When Ag is calculated with SevenNet-l3i5 (machine-learned potential), the shear modulus (Hill average) is 21.60 GPa, the Young's modulus (Hill average) is 60.15 GPa, the elastic constant C11 is 111.1 GPa, the elastic constant C12 is 84.28 GPa, the elastic constant C44 is 29.73 GPa and the Poisson's ratio (Hill average) is 0.393. In the lab, it shows a shear modulus of 29.5 GPa, a Young's modulus of 79 GPa (fcc), a C11 of 124 GPa (A1, single crystal, 298 K, adiabatic), a C12 of 89.4 GPa (single crystal), a C44 of 45.3 GPa (single crystal, 298 K) and a Poisson's ratio of 0.379 (298 K). We ran DFT-r2SCAN on BiNa3Se4 (I-43m) and found that its shear modulus (Hill average) is 3.22 GPa, its Young's modulus (Hill average) is 9.19 GPa, its elastic constant C11 is 33.47 GPa, its elastic constant C12 is 15.62 GPa and its elastic constant C44 is 1.36 GPa. When rock-salt ScS (Fm-3m) is calculated with PET-OMat-S (machine-learned potential), the shear modulus (Hill average) is 39.81 GPa, the Young's modulus (Hill average) is 105.1 GPa, the elastic constant C11 is 219.5 GPa, the elastic constant C12 is 36.29 GPa, the elastic constant C44 is 21.01 GPa and the Poisson's ratio (Hill average) is 0.320. When PbCsCl2I (Pmmm) is calculated with PET-MAD-S 1.6 (machine-learned potential), the shear modulus (Hill average) is 4.94 GPa, the Young's modulus (Hill average) is 13.54 GPa, the Poisson's ratio (Hill average) is 0.370, the longitudinal speed of sound in a polycrystal is 2.353 km/s, the transverse speed of sound in a polycrystal is 1.068 km/s and the elastic Debye temperature is 103.8 K. When VTiSi4 (Amm2) is calculated with SevenNet-0 (machine-learned potential), the shear modulus (Hill average) is 39.51 GPa and the Young's modulus (Hill average) is 108.6 GPa. When beta-Y2Si2O7 (C2/m) is calculated with PET-OMAD-S (machine-learned potential), the shear modulus (Hill average) is 59.31 GPa, the Young's modulus (Hill average) is 156.0 GPa, the Poisson's ratio (Hill average) is 0.315, the longitudinal speed of sound in a polycrystal is 7.380 km/s, the transverse speed of sound in a polycrystal is 3.835 km/s and the elastic Debye temperature is 544.1 K. In experiments on it, the shear modulus is 65 GPa, the Young's modulus is 188 GPa (beta (type C), ceramic, 300 K, nanoindentation) and the Poisson's ratio is 0.32. When rutile ZnF2 is calculated with DFT-PBE, the shear modulus (Hill average) is 32.37 GPa, the Young's modulus (Hill average) is 86.93 GPa, the elastic constant C11 is 103.4 GPa, the elastic constant C12 is 75.96 GPa and the elastic constant C13 is 80.62 GPa. Measurements on it find a shear modulus of 39.4 GPa, a C11 of 125.5 GPa, a C12 of 91.8 GPa and a C13 of 83 GPa. We ran DFT-r2SCAN on GaIn2P3 (P3m1) (at the lattice parameters of In2GaAs3) and found that its shear modulus (Hill average) is 35.42 GPa, its Young's modulus (Hill average) is 83.37 GPa, its elastic constant C11 is 92.97 GPa, its elastic constant C12 is 19.83 GPa and its elastic constant C13 is 13.99 GPa. When In3GaAs3Bi (Amm2) is calculated with r2SCAN+D3(BJ)-ATM, the shear modulus (Hill average) is 23.88 GPa, the Young's modulus (Hill average) is 62.24 GPa, the Poisson's ratio (Hill average) is 0.303, the longitudinal speed of sound in a polycrystal is 3.735 km/s, the transverse speed of sound in a polycrystal is 1.985 km/s and the elastic Debye temperature is 214.8 K. We ran DFT-PBEsol on Sc2GaAlO6 (R3) and found that its shear modulus (Hill average) is 94.58 GPa, its Young's modulus (Hill average) is 245.9 GPa, its elastic constant C11 is 357.8 GPa, its elastic constant C12 is 161.2 GPa and its elastic constant C13 is 129.1 GPa. When MnMgSSe (Pmm2) is calculated with PET-OMat-S (machine-learned potential) (remark: not the ground state), the shear modulus (Hill average) is 15.98 GPa and the Young's modulus (Hill average) is 43.40 GPa. We ran PET-OMAD-S (machine-learned potential) on ZnSiN2 (P3m1) and found that its shear modulus (Hill average) is 93.90 GPa, its Young's modulus (Hill average) is 240.4 GPa, its elastic constant C11 is 322.2 GPa, its elastic constant C12 is 123.6 GPa, its elastic constant C13 is 90.53 GPa and its elastic constant C33 is 388.7 GPa. We ran DFT (LDA) on ordered In0.5Al0.5P0.5Sb0.5 (Pmm2) and found that its shear modulus (Hill average) is 31.74 GPa, its Young's modulus (Hill average) is 81.51 GPa, its Poisson's ratio (Hill average) is 0.284, its Vickers hardness (empirical estimate) is 4.793 GPa and its longitudinal speed of sound in a polycrystal is 4.757 km/s. We ran MACE-MPA-0 (machine-learned potential) on CrV2O6 (I-42m) and found that its shear modulus (Hill average) is 29.60 GPa, its Young's modulus (Hill average) is 83.12 GPa, its elastic constant C11 is 165.8 GPa, its elastic constant C12 is 146.2 GPa, its elastic constant C13 is 104.9 GPa and its elastic constant C33 is 260.2 GPa. When Co3Rh (Cmmm) is calculated with MACE-MPA-0 (machine-learned potential), the shear modulus (Hill average) is 112.2 GPa, the Young's modulus (Hill average) is 285.1 GPa, the Poisson's ratio (Hill average) is 0.270, the longitudinal speed of sound in a polycrystal is 6.069 km/s, the transverse speed of sound in a polycrystal is 3.407 km/s and the elastic Debye temperature is 492.9 K. When ScTaO4 (C2/c) is calculated with DFT-PBE, the shear modulus (Hill average) is 57.28 GPa, the Young's modulus (Hill average) is 152.4 GPa, the Poisson's ratio (Hill average) is 0.331, the longitudinal speed of sound in a polycrystal is 5.649 km/s and the transverse speed of sound in a polycrystal is 2.842 km/s. When Sc2SnTe4 (I-4m2) is calculated with PET-OMAD-S (machine-learned potential), the shear modulus (Hill average) is 27.38 GPa, the Young's modulus (Hill average) is 68.72 GPa, the elastic constant C11 is 119.8 GPa, the elastic constant C12 is 14.50 GPa, the elastic constant C13 is 8.84 GPa and the elastic constant C33 is 116.6 GPa. When ordered Hg0.5Cd0.5S0.75Se0.25 (P3m1) is calculated with PET-OMat-S (machine-learned potential), the shear modulus (Hill average) is 16.13 GPa, the Young's modulus (Hill average) is 43.59 GPa, the elastic constant C11 is 71.56 GPa, the elastic constant C12 is 40.82 GPa, the elastic constant C13 is 33.36 GPa and the elastic constant C33 is 80.18 GPa. When ZnCa2O2Cl2 (I4/mmm) is calculated with MACE-MPA-0 (machine-learned potential), the shear modulus (Hill average) is 29.00 GPa, the Young's modulus (Hill average) is 75.59 GPa, the elastic constant C11 is 135.4 GPa, the elastic constant C12 is 83.51 GPa, the elastic constant C13 is 40.93 GPa and the elastic constant C33 is 58.13 GPa. We ran GFN1-xTB (tight binding) on SnSi7 (Pm) and found that its shear modulus (Hill average) is 39.28 GPa, its Young's modulus (Hill average) is 101.5 GPa, its Poisson's ratio (Hill average) is 0.292, its Vickers hardness (empirical estimate) is 5.931 GPa, its longitudinal speed of sound in a polycrystal is 6.849 km/s and its transverse speed of sound in a polycrystal is 3.713 km/s. When Al3PAs2 (Imm2) is calculated with PET-OMAD-S (machine-learned potential), the shear modulus (Hill average) is 37.41 GPa, the Young's modulus (Hill average) is 95.68 GPa, the Poisson's ratio (Hill average) is 0.279, the Vickers hardness (empirical estimate) is 5.649 GPa, the longitudinal speed of sound in a polycrystal is 6.090 km/s and the transverse speed of sound in a polycrystal is 3.373 km/s. When ordered Cd0.125Hg0.25Zn0.625Se (Pm) is calculated with Stillinger-Weber (force field), the shear modulus (Hill average) is 26.63 GPa, the Young's modulus (Hill average) is 70.03 GPa, the Poisson's ratio (Hill average) is 0.315, the longitudinal speed of sound in a polycrystal is 3.980 km/s, the transverse speed of sound in a polycrystal is 2.069 km/s and the elastic Debye temperature is 237.2 K. When ordered Ba0.5Sr0.5Hf0.5Ti0.5O3 (P4/nmm) is calculated with SevenNet-l3i5 (machine-learned potential), the shear modulus (Hill average) is 99.07 GPa, the Young's modulus (Hill average) is 246.9 GPa, the highest zone-centre vibration of the computed cell is 851.0 cm⁻¹ and the energy relative to the F-43m order is 6.799 meV/atom. We ran DFT-PBEsol on MgAgBO3 (P6_3/mmc) and found that its shear modulus (Hill average) is 28.59 GPa, its Young's modulus (Hill average) is 79.81 GPa and its Poisson's ratio (Hill average) is 0.396.